Formula  Symmetry  Functional  Mean atomic volume [Å³/atom]  lab value
W5Si3  I4/mcm  DFT (r2SCAN)  14.3  -
MgGe(BO<sub>3</sub>)<sub>2</sub>  R-3  DFT (r2SCAN)  8.7  -
Ca2V3O8  C2/m  r2SCAN+U+rVV10  11.9  -
perovskite KMgF<sub>3</sub>  -  DFT (r2SCAN)  12.6  volume = 12.70 Å³/atom (diffraction)
scheelite-type BaWO4  I41/a  r2SCAN+U  16.8  -
Cu<sub>2</sub>FeO<sub>4</sub>  Imma  r2SCAN+U  10.2  -
NaLaO2  I41/amd  hybrid DFT (HSE06)  16.4  -
Fe<sub>7</sub>Al<sub>12</sub>  P-1  DFT (PBEsol)  13.1  -
Ga<sub>2</sub>GeS  I-42d  DFT (r2SCAN)  22.1  -
La<sub>2</sub>NiSn<sub>6</sub>  Amm2  DFT (r2SCAN)  26.7  -
Sc<sub>3</sub>Ga<sub>5</sub>O<sub>12</sub>  Ia-3d  DFT (r2SCAN)  10.7  -
LiMgPtGe  F-43m  DFT (r2SCAN)  14.9  -